Calculated properties

Experiment gives K2PtF6 (P-3m1) a volume of 14.81 Å³/atom (diffraction). When trigonal K<sub>2</sub>PtF<sub>6</sub> in P-3m1 is calculated with DFT (PBEsol), the cell volume per atom is 14.8 A^3/atom.
We ran MACE-MPA-0 (machine-learned potential) on tetragonal Ru<sub>2</sub>NiAl<sub>3</sub> in P4/mmm (uniaxial strain ∥ [001]: +0.8%) and found that its cell volume per atom is 13.2 A^3/atom.
As measured, unstrained ZrNi2Si2 (I4/mmm) has a volume of 13.61 Å³/atom (diffraction). When tetragonal ZrNi<sub>2</sub>Si<sub>2</sub> in I4/mmm (under biaxial strain of +1% in the (001) plane) is calculated with CHGNet 0.3.0 (machine-learned potential), the cell volume per atom is 13.9 A^3/atom.
In the lab, unstrained CuMoO4 (P-1) shows a volume of 11.13 Å³/atom (diffraction). When CuMoO<sub>4</sub>-III (under biaxial strain of -2% in the (001) plane) is calculated with MACE-MPA-0 (machine-learned potential), the cell volume per atom is 11.5 A^3/atom.
We ran MACE-MPA-0 (machine-learned potential) on orthorhombic SrCd<sub>2</sub>YTe<sub>4</sub> in Imma (Imma ordering, 46% unlike pairs) and found that its cell volume per atom is 32.9 A^3/atom.
We ran DFT-LDA on hexagonal Ca<sub>2</sub>PdCuP<sub>2</sub> in P-6m2 and found that its cell volume per atom is 18.2 A^3/atom.
When BeMg3S2Se2 in R3m (-0.75% biaxial strain in the (10-10) plane) is calculated with DFT (PBEsol), the cell volume per atom is 21.9 A^3/atom.
When monoclinic ordered GaSe<sub>0.25</sub>S<sub>0.75</sub> in C2/m (C2/m ordering, 44% unlike pairs) is calculated with MACE-MPA-0+D3(BJ) (machine-learned potential), the cell volume per atom is 22.8 A^3/atom.